formula  symmetry  case  measured  functional  V/N [Å³/atom]
rhombohedral GeSb2Se2Te2  R-3m  -3% (0001) biaxial strain  -  GGA-PBEsol  25.7
tetragonal HfTaC2  P4/mmm  -  -  DFT-LDA  11.3
TaNbN2  Imm2  -  -  MACE-MPA-0 (machine-learned potential)  10.9
monoclinic ordered In0.6Al0.4Sb  C2  -  -  r²SCAN  32.7
tetragonal HfO2  P42/nmc  ε_[001] = +1%, uniaxial  unstrained HfO2 (P21/c): volume 11.53 Å³/atom (diffraction)  PET-OMat-S (machine-learned potential)  11.3
tetragonal HfZr2N3  I4/mmm  -1% (100) biaxial strain  -  PET-MAD-S 1.6 (machine-learned potential)  11.8
monoclinic Zn2Hg2Se3Te  Pm  -  -  Stillinger-Weber (force field)  26.6
cubic Si3N4  -  -  Si3N4 (P63/m): volume 10.39 Å³/atom (200 K, diffraction)  GGA-PBEsol  8.3
rhombohedral ZrMoCN  R3m  -  -  r²SCAN  11.3
CsCl-type TlBr  Pm-3m  -  volume 31.52 Å³/atom (diffraction)  GGA-PBE  33.1
orthorhombic Ru7Co  Pmmm  +1.6% (001) biaxial strain  -  SevenNet-l3i5 (machine-learned potential)  13.9
InGaSe2  R3m  -  -  r2SCAN+D3(BJ)  26.8
orthorhombic Sc2In3AlN6  Pmm2  at a pressure of 4 GPa  -  GGA-PBEsol  11.3
SnGe2SeTe2  P3m1  +1.5% biaxial strain in the (0001) plane  -  PET-OMAD-S (machine-learned potential)  26.6
tetragonal Mg2CdZnS4  I-42m  +2.4% (001) biaxial strain  -  GGA-PBE  23.3
trigonal ordered AlP0.5As0.5  P3m1  -  -  revPBE+D3(BJ)  21.0